Calculated properties

## strontium titanium oxide in R3m, +0.75% biaxial strain parallel to (11-20)
DFT (PBE) results
calculated electronic band gap: 2.16 eV
experimental value: unstrained SrTiO3 (cubic perovskite, Pm-3m): band gap 3.3 eV (indirect, approximate)

## Ru4LaGdSi4 in Cmmm
DFT (PBEsol) results
net magnetization: 0.71 μB per atom

## MnNi2P in Fm-3m
DFT (PBE) results
mean atomic volume: 11.5 Å³/atom

## FeMnCaAs2 in I-4m2
DFT (PBEsol) results
mean atomic volume: 16.7 Å³/atom

## Sn2Ag3Ni3 in P4mm, +4.5% [110]/[001] shear strain
vdW-DF-cx results
near-Fermi-level density of states (DOS, window half-width ≈ 0.2 eV): 0.618 states/eV per atom
strain energy: 5.272 meV atom⁻¹
stress in shear: 2.291 GPa

## Pb2OF5 in C2/m
SevenNet-l3i5 (machine-learned potential) results
ΔHf: -1.85 eV/atom

## In12CuAg2Au in Pmm2
DFT (PBEsol) results
mean atomic volume: 23.8 Å³/atom

## Ge2STe in Cm, +1% biaxial strain in the (001) plane
PBE0 results
calculated electronic band gap: 1.21 eV

## ordered Ge0.5Si0.5O2 in Cmmm
PBE0 results
calculated min. direct gap: 5.683 eV

## Ag3Li3Ga2 in P-6m2, on the lattice of Ag3Cu3Ga2
DFT (PBEsol) results
near-Fermi-level density of states (DOS, window half-width ≈ 0.2 eV): 0.322 states/eV per atom

## CuPt3 in Pmmm, uniaxial [001] strain of +1.2%
MEAM (force field) results
strain energy: 0.841 meV atom⁻¹
σ_uniaxial (tensile > 0): 1.520 GPa

## PVS2Se2 in P3m1
PBE+D3(BJ) results
calculated electronic band gap: 0.00 eV

## Nb2TaK3O9 in Cmmm, +1.6% biaxial strain parallel to (001)
DFT (PBEsol) results
mean atomic volume: 13.0 Å³/atom

## VTi3O8 in Cm
DFT (r2SCAN) results
length of lattice vector a: 12.21 Å
b: 3.741 Å
c: 6.513 Å
crystallographic density Dx: 3.767 g/cc
mean distance to the closest neighbouring atom: 1.838 Å
β (conventional cell): 107.0 deg

## germanium oxide in I4_1/amd
rigid-ion Morse (force field) results
E − E_rutile: 30.57 meV atom⁻¹

## Ba2SrTi3O9 in P4mm
vdW-DF results
calculated electronic band gap: 1.91 eV

## fluorite-type CoSi2 in Fm-3m, +1.5% uniaxial strain along [110]
DFT (LDA) results
mean atomic volume: 12.3 Å³/atom
experimental value: unstrained CoSi2 (Fm-3m): volume 12.87 Å³/atom (diffraction)

## Cd3ZnSe2Te2 in P3m1
DFT (PBEsol) results
lowest q = 0 optical phonon frequency ν_opt (minus sign if imaginary): 20.07 cm^-1

## cubic mercuric telluride in F-43m
DFT (PBEsol) results
mean atomic volume: 34.6 Å³/atom
experimental value: volume 33.85 Å³/atom (diffraction)

## GeSi3 in P-4m2, +3% biaxial strain in the (100) plane
GFN1-xTB (tight binding) results
lowest q = 0 optical phonon frequency ν_opt (minus sign if imaginary): 108.0 cm^-1

## In3As2Sb in P3m1, uniaxial [11-20] strain of -0.75%
DFT (PBEsol) results
⟨ε⊥⟩: 0.248 %

## Pd2Ni7Sn3 in P3m1
PET-OMat-S (machine-learned potential) results
mean atomic volume: 13.9 Å³/atom

## gallium(II) selenide, 2D sheet, uniaxial strain εxx = +1.5%, x ∥ shortest lattice vector
PET-OMAD-S (machine-learned potential) results
lowest q = 0 optical phonon frequency ν_opt (minus sign if imaginary): 48.41 cm^-1

## TaAg2AsO6 in R-3
DFT (PBE) results
lowest q = 0 optical phonon frequency ν_opt (minus sign if imaginary): 81.56 cm^-1